DFT results

We ran PBEsol on a (010) slab of CsAsH (C2/m, monoclinic) (11.3 Å film) and found that its calculated lowest direct bandgap is 0.403 eV.
We ran sX-LDA on a (100) slab of CsAlTe2 (C2/c, monoclinic) (11.1 Å film) and found that its calculated lowest direct bandgap is 2.192 eV.
When the (10-10) surface of CaCuBi (P63mc) (15.9 Å film) is calculated with BEEF-vdW (remark: doubtful: the gap is so narrow that the bands may be crossed or inverted), the calculated lowest direct bandgap is 0.021 eV.
We ran LDA on a (010) slab of Be2ZnTe3 (Cc, monoclinic) (6.1 Å film) and found that its calculated lowest direct bandgap is 1.958 eV.
We ran HISS on Rb2PdH4 (P4_2/mnm, tetragonal) and found that its calculated lowest direct bandgap is 4.865 eV.
When the (010) surface of Cd2SeTe (Cm) (11.1 Å film) is calculated with HISS, the calculated lowest direct bandgap is 2.380 eV.
When a sheet of Sn3PtS8 (P2/m) (2 layers) is calculated with LDA, the calculated lowest direct bandgap is 1.628 eV.
We ran r2SCAN on a (001) slab of BaSe3 (Cmcm, orthorhombic) (8.8 Å film) and found that its calculated lowest direct bandgap is 0.859 eV. In experiments on bulk BaSe3 (P-421m), the smallest direct gap is 1.7 eV (powder, optical absorption edge).
We ran mTASK on a (010) slab of BeZnTe2 (Pmc2_1, orthorhombic) (14.3 Å film) and found that its calculated lowest direct bandgap is 3.219 eV.
When Rb3AuSn4 (Pmmn, orthorhombic) is calculated with r2SCAN, the calculated lowest direct bandgap is 1.013 eV.
We ran LDA on lapieite (CuNiSbS3) and found that its calculated lowest direct bandgap is 0.266 eV.
We ran r2SCAN+D3(BJ) on an ultrathin sheet of Sb2Se3 (P2_1/c, monoclinic) (1 layer) and found that its calculated lowest direct bandgap is 1.856 eV. Experimentally, bulk Sb2Se3 (phase not stated) has a smallest direct gap of 1.17 eV (polycrystal, stoichiometric).
We ran HSE12 on the (110) surface of Al2PSb (I-42d) (10.3 Å film) and found that its calculated lowest direct bandgap is 1.809 eV.
We ran r2SCAN+D3(BJ) on SnSe2 (R-3m) and found that its calculated lowest direct bandgap is 0.830 eV. Experimentally, SnSe2 (CdI2 type, P-3m1) has a smallest direct gap of 1.97 eV (single crystal, 77 K, allowed direct transitions, optical absorption edge).
When a (110) slab of Ag2SnTiS4 (Pmn2_1, orthorhombic) (10.5 Å film) is calculated with r2SCAN+D3(BJ), the calculated lowest direct bandgap is 1.639 eV.
When RhPSe (P213) is calculated with LAK, the calculated lowest direct bandgap is 1.900 eV.
We ran r2SCAN on a (010) slab of BaSnO3 (C2/c, monoclinic) (10.4 Å film) and found that its calculated lowest direct bandgap is 2.084 eV. Measurements on bulk BaSnO3 (cubic perovskite, Pm-3m) find a smallest direct gap of 3.1 eV (single crystal, optical transmission).
We ran HSEsol on a (110) film of GaN (about 8 Å thick) and found that its calculated lowest direct bandgap is 0.413 eV.
When the (010) surface of Pb3CdSeTe3 (Amm2) (22.0 Å film) is calculated with PBEsol (remark: doubtful: the gap is so narrow that the bands may be crossed or inverted), the calculated lowest direct bandgap is 0.354 eV.
When ordered Cd0.6Hg0.4S0.6Se0.4 (C2, monoclinic) is calculated with HSEsol, the calculated lowest direct bandgap is 0.996 eV and the harmonic average of the effective mass of holes over crystal directions is 0.216 m₀.
We ran PBEsol on Pb4GeSe5 (I4, tetragonal) and found that its calculated lowest direct bandgap is 0.435 eV. In the lab, Pb4GeSe5 (alloy, Fm-3m) shows a band gap of 0.35 eV (300 K).
When a (100) slab of Mg3Hf2TiN6 (C2/m, monoclinic) (13.2 Å film) is calculated with r2SCAN, the calculated lowest direct bandgap is 1.292 eV.
We ran HSE12 on the (010) surface of Rb2CaSn2Se4 (C2/m) (4.2 Å film) and found that its calculated lowest direct bandgap is 2.026 eV.
When a (010) slab of ordered Cd0.2Hg0.8S0.2Se0.8 (Imm2, orthorhombic) (4.3 Å film) is calculated with HSE06, the calculated lowest direct bandgap is 1.948 eV.
We ran HSE06 on a (110) slab of CdCN2 (I-42d, tetragonal) (6.9 Å film) and found that its calculated lowest direct bandgap is 4.286 eV.
We ran HISS+SOC on HgAsP (R3m, rhombohedral) (remark: doubtful) and found that its calculated lowest direct bandgap is 1.369 eV.
We ran HISS on a (100) slab of Rb5Au3O2 (Pbam, orthorhombic) (14.6 Å film) and found that its calculated lowest direct bandgap is 2.159 eV.
When RhSbS (P2_13, cubic) is calculated with mTASK, the calculated lowest direct bandgap is 1.643 eV.
We ran r2SCAN on a (101) slab of Rb2TeAt6 (I4/m, tetragonal) (20.2 Å film) and found that its calculated lowest direct bandgap is 1.402 eV.
When a (001) slab of BaCaPb (P4/nmm, tetragonal) (8.4 Å film) is calculated with GW (G0W0@r2SCAN), the calculated lowest direct bandgap is 0.794 eV.
We ran HISS on a film, in (001) orientation, of RbNaCdO2 (about 7 Å thick (on the ordered crystal's own axes)) and found that its calculated lowest direct bandgap is 3.260 eV.
We ran PBEsol on Ca2BN2Cl (Pnma, orthorhombic) and found that its calculated lowest direct bandgap is 3.395 eV. Experiment gives Ca2BN2Cl (Pnma) a band gap of 3.99 eV (powder, diffuse reflectance).